DFT results

## SrAgTeF (P4/nmm)
SOGGA results
volume per atom: 22 Å3/atom

## Hf2 Mo1 O8 Zr1 (P-42m)
MACE-MPA-0 (machine-learned potential) results
volume per atom: 11 Å3/atom

## Y3C2 (R-3m)
DFT (r2SCAN) results
volume per atom: 21 Å3/atom

## Cd1 Na6 Sn2 (C2/m)
DFT (r2SCAN) results
volume per atom: 29 Å3/atom

## Al2 Hf1 N4 V1 (R3m)
SevenNet-l3i5 (machine-learned potential) results
volume per atom: 10 Å3/atom

## Ba1 Ir1 Ni1 Si2 (I-4m2)
DFT (PBEsol) results
volume per atom: 19 Å3/atom

## Mn3CoSn4 (P4/mmm)
DFT (PBEsol) results
volume per atom: 17 Å3/atom

## CaGaSn (P63/mmc), at 3 GPa
PET-MAD-S 1.6 (machine-learned potential) results
volume per atom: 24 Å3/atom

## As1 Nb1 (I4_1md), -0.75% uniaxial strain along [110]
HSEsol results
volume per atom: 17 Å3/atom
observed: unstrained As1 Nb1 (I41md): volume 17.39 Å³/atom (diffraction)

## TiS2 (Pa-3)
DFT (LDA) results
volume per atom: 17 Å3/atom
observed: TiS2 (C2/m): volume 39.12 Å³/atom (diffraction)

## Lu1 N1 O1 V1 (P4/mmm), +1.5% biaxial strain in the (001) plane
PET-OMat-S (machine-learned potential) results
volume per atom: 12 Å3/atom

## Bi2 K1 Nb1 O6 (C2/m)
DFT (PBEsol) results
volume per atom: 15 Å3/atom

## Al8 Ir1 Ni1 Pt4 (P2/m)
PET-OMat-S (machine-learned potential) results
volume per atom: 15 Å3/atom

## N5 Sn4 (C2/m)
DFT (PBEsol) results
volume per atom: 14 Å3/atom

## C4H8Cl2N8Zn (P2_1/c), at 6 GPa
r2SCAN+rVV10 results
volume per atom: 9 Å3/atom
observed: C4H8Cl2N8Zn (P21/c) at ambient pressure: volume 12.12 Å³/atom (293 K, diffraction)

## Ag1 Nb1 (P4/mmm)
DFT (r2SCAN) results
volume per atom: 17 Å3/atom

## Mn2 Ni1 W1 (P4/mmm)
DFT (PBEsol) results
volume per atom: 12 Å3/atom

## Mg3 Sc1 Te4 (Cmmm)
PET-OMat-S (machine-learned potential) results
volume per atom: 27 Å3/atom

## CaAgAs2 (P4/nmm)
DFT (r2SCAN) results
remark: doubtful: it relaxed to a cell whose proportions differ from the given one's by over 8%
volume per atom: 22 Å3/atom

## Rb2Ag2TiSe4 (C222)
hybrid DFT (HSE06) results
volume per atom: 30 Å3/atom

## Al12 Nb1 Ti1 W2 (Pmmm), +1% uniaxial strain along [100]
DFT (r2SCAN) results
volume per atom: 15 Å3/atom

## ZrTiS4 (C2/m)
DFT (PBEsol) results
volume per atom: 21 Å3/atom

## C2H2N2S2 (Pbca)
r2SCAN+D3(BJ)-ATM results
volume per atom: 14 Å3/atom
observed: volume 14.53 Å³/atom (296 K, diffraction)

## In2 O1 (R-3m)
DFT (LDA) results
volume per atom: 19 Å3/atom

## Fe1 Ge1 Ir2 (Fm-3m)
DFT (r2SCAN) results
volume per atom: 14 Å3/atom

## H4 Rb2 Zn1 (I4/mmm)
DFT (r2SCAN) results
volume per atom: 16 Å3/atom

## Al6 As1 N3 P2 (Pmm2)
DFT (PBEsol) results
volume per atom: 12 Å3/atom

## ordered InTe0.5Se0.25S0.25 (R3m), +1.5% biaxial strain in the (0001) plane
r2SCAN+D4 results
volume per atom: 32 Å3/atom

## C6 F8 O4 (P-1)
r2SCAN+D3(BJ) results
volume per atom: 12 Å3/atom

## Ba3Zn6Al3SiGe2 (C2)
DFT (r2SCAN) results
volume per atom: 22 Å3/atom

## FeCo4Pt (P6/mmm)
r2SCAN+rVV10 results
volume per atom: 12 Å3/atom

## La2Cu4P3 (I-4m2)
vdW-DF3-opt2 results
volume per atom: 18 Å3/atom